Simulation summary

We ran PBE+U on MnPSe₃ (manganese phosphorus triselenide) (space group R-3) and found that its Mn spin magnetic moment ms is 4.53 μ_B. As measured, it has an ordered moment of 4.67 μB (for Mn, give or take 0.15, at 15 K, by neutron total scattering, on a powder). We ran HSE06 hybrid DFT on hausmannite (trimanganese tetraoxide) and found that its Mn spin magnetic moment ms is 4.05 μ_B. In experiments on it, the ordered moment is 3.25 μB (hausmannite, for Mn, 4.7 K, octahedral B' site). When pyrite-type manganese ditelluride (space group Pa-3) is calculated with rev-vdW-DF2, the Mn spin magnetic moment ms is 2.88 μ_B. Experiment gives it an ordered moment of 5 μB (cubic, for Mn, 4.2 K). When C14 ScMn₂ (space group P6₃/mmc) is calculated with LAK, the Mn spin magnetic moment ms is 3.92 μ_B. When MnPd (space group Pm-3m) is calculated with BEEF-vdW, the Mn spin magnetic moment ms is 3.98 μ_B. When MnPd (CuAuI type, P4/mmm) is measured, the ordered moment is 4.4 μB (for Mn, 298 K, neutron diffraction). When alpha-MnMoO4 (space group C2/m) is calculated with HSEsol, the Mn spin magnetic moment ms is 4.14 μ_B.